formula, space group, system, method, remark, volume [Å³ per atom], experimental value
RuIr₃Ga₄, Im-3m, -, DFT (LDA), -, 13.4, -
Ca4GaSn, P4/mmm, -, DFT (r2SCAN), -, 34.5, -
InScAl₃Sb₅, Imm2, -, r2SCAN+SOC, -, 31.8, -
Ti₃ZnN₂, P6₃/mmc, -, PET-MAD-S 1.6 (machine-learned potential), -, 11.7, -
C3Si4Ge7, R3m, -, PET-MAD-S 1.6 (machine-learned potential), -, 17.2, -
Sc₂Mn₂CoNi₃, Fmmm, -, DFT (r2SCAN), -, 13.8, -
double perovskite strontium aluminum tantalate, Fm-3m, at 10 GPa, PET-OMAD-S (machine-learned potential), -, 11.2, -
Ba2RuRhGe2, P-4m2, -0.5% uniaxial strain along [100], DFT-PBEsol, -, 25.5, -
HfMn2Pt9, P-3m1, -, PET-OMat-S (machine-learned potential), -, 15.6, -
ZrSnO₄, I4₁md, -, DFT (r2SCAN), -, 12.6, -
SrNi₂Sb₂, P-3m1, -, PET-OMat-S (machine-learned potential), -, 23.8, -
BaSrSbCl, R3m, -, PET-MAD-S 1.6 (machine-learned potential), -, 37.8, -
WNi₄, I4/m, -, SevenNet-0 (machine-learned potential), -, 11.7, volume 11.67 Å³/atom (diffraction)
TaRuIrCo, Pmmm, -, SCAN+rVV10, -, 13.4, -
Cs₂CdSe₂, Ibam, -, MACE-MPA-0 (machine-learned potential), -, 40.0, -
NaBaSF, P4/nmm, -, PET-MAD-S 1.6 (machine-learned potential), -, 22.6, -
Cu₂HgSiSeTe₃, Cm, -, AM05, -, 26.8, -
potassium aurate, Cmcm, -, DFT (r2SCAN), -, 19.1, KAuO2 (Pmmm): volume 15.75 Å³/atom (diffraction)
palmierite-type strontium orthovanadate, -, -, OFR2, -, 13.9, volume 14.10 Å³/atom (diffraction)
Cd4S3Se, I4/mmm, -2% uniaxial strain along [100], DFT-PBEsol, -, 20.1, -
Pd₅Cd, P4/mmm, -, PET-OMat-S (machine-learned potential), -, 16.0, -
KNa₂P, Pmmn, -, PET-OMAD-S (machine-learned potential), -, 27.7, -
Li2MgZnAs2, P-4m2, -, GAM, -, 19.9, -
HfIrCu, Cmcm, -1.6% biaxial strain in the (010) plane, PET-OMat-S (machine-learned potential), -, 16.1, -
marcasite-type ruthenium dinitride, -, -, DFT (r2SCAN), -, 9.0, -
Pd₂InGa, P4/mmm, -, HISS, -, 15.8, -
L12 Ag₃In, -, -, hybrid DFT (HSE06), -, 18.7, volume 17.79 Å³/atom (diffraction)
Ge₂S₃, C2/m, -, rVV10, doubtful: it relaxed to a cell whose proportions differ from the given one's by over 8%, 20.2, -
Mg₄PtAgGe₂, P-6m2, -, DFT (r2SCAN), -, 18.5, -
zirconium disilicide, P6₄22, -, DFT (r2SCAN), -, 16.6, ZrSi2 (Cmcm): volume 16.79 Å³/atom (diffraction)
Heusler Co₂MnSb, -, at 3 GPa, DFT-PBEsol, -, 12.8, -
MoAu, P2₁/m, -, hybrid DFT (HSE06), -, 16.8, -